{"compound": "MnCo2B", "space_group": "Cmcm, No. 63", "method": "r²SCAN", "volume [Å3/atom]": 9.8}
{"compound": "Sn2(BF4)F3", "space_group": "Cc, No. 9", "method": "r²SCAN+rVV10", "volume [Å3/atom]": 14.5, "experiment": "Sn2(BF4)F3 (P21/c): volume 16.80 Å³/atom (diffraction)"}
{"compound": "antimony sulfoiodide (SbSI)", "space_group": "I4_1md, No. 109", "method": "r²SCAN", "volume [Å3/atom]": 36.3, "experiment": "SbSI (Pnma): volume 29.73 Å³/atom (diffraction)"}
{"compound": "Hf4Os3Ir", "space_group": "Im-3m", "method": "r²SCAN", "volume [Å3/atom]": 17.1}